Within B3PW91, rocksalt barium telluride (Fm$\bar{3}$m, #225) (uniaxial [111] strain of -1.5%) is found to have a theoretical bandgap energy of 2.37 eV.
Within r2SCAN meta-GGA, Lu$_4$Ti$_3$O$_{12}$ (R$\bar{3}$, #148) (under biaxial strain of -3% in the (0001) plane) (remark: doubtful) is found to have a m$_h$* (harmonic average over directions) of 1.754 m₀.
Within r2SCAN meta-GGA, Co$_2$SO$_6$ (P4$_2$/mnm, #136) is found to have a total magnetic moment per atom of 0.00 μ_B/atom.
high quartz (silica) (uniaxial [1$\bar{1}$00] strain of +4.5%) was studied in Tersoff (force field), where its mean atomic volume equals 14.5 Å3/atom. Experimentally, unstrained SiO2 (P6222) has a volume of 13.23 Å³/atom (diffraction).